First-principles data

HSE06@PBE gives the (010) surface of AlTaO4 (C2/c) (10.0 Å film) an ionization potential (IP) of 8.2 eV.
PBEsol gives As$_4$CdMgSi$_2$ (I-4) (remark: doubtful) a static dielectric constant ε$_0$ of 14.
PBEsol gives a (001) slab of Mo$_2$W (Fmmm) (13.3-Å-thick slab) a D(E) averaged from about 0.2 eV below to about 0.2 eV above E$_F$ of 0.761 states/eV per atom.
PBEsol predicts that a neutral interstitial B atom in antifluorite dimagnesium germanide (24-site supercell) (remark: doubtful) has a total spin moment per cell of 0.095 μB and a highest spin magnetic moment among all atomic sites of 0.019 μB.
PBE predicts that SnSi2C3 (Imm2) has a calculated smallest direct gap of 1.175 eV.
r2SCAN predicts that the (001) surface of monoclinic HfO2 (P21/c) (7.9 Å film) (remark: doubtful: it includes the strain energy of another functional's geometry) has a surface energy per unit area of 1.6 J/m^2.
SevenNet-0 (machine-learned potential) gives lead metastannate (R3c) a volume of 14 Å^3/atom. As measured, PbSnO3 (Fd-3m) has a volume of 15.39 Å³/atom (diffraction).
MS2 predicts that AgCd (R-3m) has a D(E) averaged from about 0.4 eV below to about 0.4 eV above E$_F$ of 0.250 states/eV per atom.
optB86b-vdW predicts that a 2D sheet of Cd$_2$ClI$_3$ (R-3m) (1L nanosheet) (remark: doubtful: it includes the strain energy of another functional's geometry) has an enthalpy of formation of -0.9 eV/atom.
PBEsol predicts that a (010) slab of HfN$_3$TiZr (Imm2) (4.4-Å-thick slab) has a WF of 2.7 eV.
r2SCAN predicts that a (100) slab of D022-Ga$_3$Ti (5.6-Å-thick slab) (remark: doubtful: it includes the strain energy of another functional's geometry) has a surface energy per unit area of 1.6 J/m^2.
HSE06@PBE gives a (100) slab of zinc tin trioxide (C2/m) (19.0-Å-thick slab) an ionization potential (IP) of 7.6 eV.
r2SCAN predicts that In substituting for Cd in CdHg2S3 (P3m1) (1 in 4) (remark: doubtful: it includes the strain energy of another functional's geometry) has a substitution energy E$_{sub}$ of 0.4 eV.
BLYP predicts that a neutral Se vacancy (site 2 of 3) in Mo2SSe3 (P-6m2) (36-atom cell) has a calculated largest energy gap near the Fermi level of 0.267 eV and a calculated E$_{LUMO}$ − E$_{HOMO}$ of 0.267 eV.
PBE+D2 gives the (11-20) surface of Al2PAs (P3m1) (6.0 Å film) a CBM depth below vacuum of 4.5 eV.
LDA gives a 2D sheet of InSbSeTe$_2$ (remark: doubtful: it includes the strain energy of another functional's geometry) an enthalpy of formation of -0.1 eV/atom.
PBE gives AgI$_4$Na$_3$ (P-43m) a volume of 43 Å^3/atom.
AM05 predicts that a (11-20) slab of BiNaTe$_2$ (R-3m) (9.0-Å-thick slab) has an ionization potential (IP) of 4.9 eV.
PBEsol predicts that Ag$_2$BaGeSe$_4$ (I222) has a compression modulus of 39 GPa.
PET-MAD-S 1.6 (machine-learned potential) predicts that Cd$_2$Hg$_2$S$_3$Se (Pmm2) has a volume of 27 Å^3/atom.
r2SCAN+D3(BJ) gives a 2D sheet of Hf$_2$S$_{10}$Zr$_3$ a CBM depth below vacuum of 5.2 eV.
r2SCAN gives a (001) film of Co2CuAl (about 8 Å thick (on the ordered crystal's own axes), with Zn for the outermost Al) a D(E) averaged from about 0.2 eV below to about 0.2 eV above E$_F$ of 0.644 states/eV per atom, a degree of spin polarisation around E$_F$ of -35.70 % and a highest spin magnetic moment among all atomic sites of 1.868 μB.
SevenNet-0 (machine-learned potential) gives Al$_2$GaInO$_6$ (Cm) an enthalpy of formation of -2.3 eV/atom.
r2SCAN gives C15 LaNi$_2$ (Fd-3m) a D(E) averaged from about 0.4 eV below to about 0.4 eV above E$_F$ of 0.637 states/eV per atom.